{"formula": "rhombohedral Ag2Cu3NiSn2 intermetallic", "sg": "R3m, no. 160", "case": "at 3 GPa", "xc": "DFT-PBE", "density of states within about 0.2 eV of the Fermi level [states/eV per atom]": 0.336}
{"formula": "rhombohedral lithium orthotellurate", "sg": "R-3, no. 148", "xc": "DFT-PBE", "density [g/cm³]": 3.329, "mean distance to the nearest neighbour [Å]": 1.925, "lattice constant a [Å]": 5.793, "measured": "a = 7.92, c = 6.964 Å (diffraction)"}
{"formula": "monoclinic C6Si5Sn", "sg": "Cm, no. 8", "case": "+1.5% uniaxial strain along [001], other dimensions held", "xc": "DFT-PBE", "hole mass (harmonic mean over directions) [m_e]": 0.688, "energy relative to the unstrained cell [meV/atom]": 3.490, "uniaxial stress, positive in tension [GPa]": 6.703}
{"formula": "tetragonal manganese titanium tin oxide Mn4TiSnO8", "sg": "I-4m2, no. 119", "xc": "PBE+U", "lattice constant a [Å]": 6.274, "lattice constant c [Å]": 8.842}
{"formula": "MoW3S8", "sg": "Imm2", "case": "-1.2% uniaxial strain along [001]", "xc": "PBE+D3(BJ)", "volume [Å³ per atom]": 17.2}
{"formula": "monoclinic In6S3Se2Te", "sg": "Cm, no. 8", "case": "-3.6% uniaxial strain along [100], other dimensions held", "xc": "PBE+D3(BJ)", "mean distance to the nearest neighbour [Å]": 2.594, "shortest distance from S to its first shell of neighbours [Å]": 2.537, "longest distance from S to its first shell of neighbours [Å]": 2.560}
{"formula": "monoclinic ordered Hf0.5Zr0.5Se2", "sg": "P2_1/m, no. 11", "xc": "DFT (LDA)", "volume [Å³ per atom]": 24.6}
{"formula": "monoclinic Ge2Ni3PtSi2", "sg": "Pm, no. 6", "case": "-0.5% uniaxial strain along [010]", "xc": "DFT (LDA)", "density of states within about 0.4 eV of the Fermi level [states/eV per atom]": 0.302}
{"formula": "tetragonal CdGeTe4Tl2", "sg": "I-42m, no. 121", "case": "+2% uniaxial strain along [001]", "xc": "PET-MAD-S 1.6 (machine-learned potential)", "lowest optical phonon at the zone centre (negative if imaginary) [cm⁻¹]": 21.14}
{"formula": "rhombohedral BaTiO3", "sg": "R3m", "xc": "DFT-PBE", "remark": "without LO-TO splitting", "highest zone-center phonon [cm⁻¹]": 539, "measured": "highest zone-centre phonon 522 cm⁻¹ (single crystal, Raman scattering)"}
{"formula": "La2AlTaO7", "sg": "Cmmm", "xc": "SevenNet-0+D3(BJ) (machine-learned potential)", "remark": "without LO-TO splitting", "highest zone-center phonon [cm⁻¹]": 751}
{"formula": "tetragonal CsF2IPb", "sg": "P4/mmm, no. 123", "xc": "DFT-r2SCAN", "hole mass (harmonic mean over directions) [m_e]": 0.280}
{"formula": "tetragonal HfO8Si2Sn", "sg": "I-4m2, no. 119", "case": "-1.5% biaxial strain in the (001) plane, other dimensions held", "xc": "DFT-PBEsol", "remark": "doubtful", "energy relative to the unstrained cell [meV/atom]": 7.865}
{"formula": "tetragonal FeIr2Ni intermetallic", "sg": "P4/mmm, no. 123", "xc": "SevenNet-l3i5 (machine-learned potential)", "remark": "not the ground state", "volume [Å³ per atom]": 12.7}
{"formula": "MnSeO4", "sg": "Cmcm", "case": "spins ferromagnetic", "xc": "DFT-r2SCAN", "lattice constant a [Å]": 5.574, "lattice constant b [Å]": 8.352, "lattice constant c [Å]": 6.773, "density [g/cm³]": 4.169, "mean distance to the nearest neighbour [Å]": 1.727, "measured": "MnSeO4 (α, NiSO4 type, Cmcm): density 4.311 g/cm³ (X-ray density)"}
{"formula": "BiSb3Se6", "case": "sheet", "xc": "DFT-PBE", "remark": "doubtful", "ionization energy [eV]": 5.18}